First-principles data

When GaNiTa (space group Cmcm, #63) is calculated with r2SCAN, the volume is 14.2 Å³ per atom.

We ran PBEsol on Fe5Pt (space group C2/m, #12) (no spin) and found that its volume is 10.8 Å³ per atom.

We ran mBEEF on Pb2SSe2Sn (space group P-3m1, #164) and found that its volume is 27.8 Å³ per atom.

We ran HSEsol on CMn6 (space group P-31m, #162) and found that its volume is 9.3 Å³ per atom.

When BaNiO5Yb2 (space group Immm, #71) (+0.75% uniaxial strain along [001]) is calculated with PET-OMat-S (machine-learned potential), the volume is 13.5 Å³ per atom. Experiment gives unstrained BaNiO5Yb2 (Immm) a volume of 13.11 Å³/atom (diffraction).

We ran vdW-DF2 on C4NbW2Zr (space group C2/m, #12) and found that its volume is 11.9 Å³ per atom.

When Mg2Ge (space group Pnma) is calculated with r2SCAN, the volume is 19.8 Å³ per atom.

When BiBrCaSe2 (space group C2/m, #12) (+0.75% biaxial strain in the (001) plane) is calculated with r2SCAN, the volume is 31.1 Å³ per atom.